1. CaIrO3-type NaCoF3: r²SCAN+U volume 11 Å^3/atom; vs experiment: NaCoF3 (Pnma): volume 11.83 Å³/atom (293 K, diffraction)
2. ThTeCl2 (Cmc2_1, no. 36): r²SCAN+rVV10 heat of formation -2.1 eV atom⁻¹
3. UCo2P2 (P4/nmm): r2SCAN meta-GGA crystal density 9.97 g/cm3, energy of cohesion 5.23 eV atom⁻¹, density of states at the Fermi level 0.43 per eV per atom
4. RbMnReCl7 (P3m1, no. 156): r2SCAN meta-GGA μ_0M (r2SCAN) 0.00 T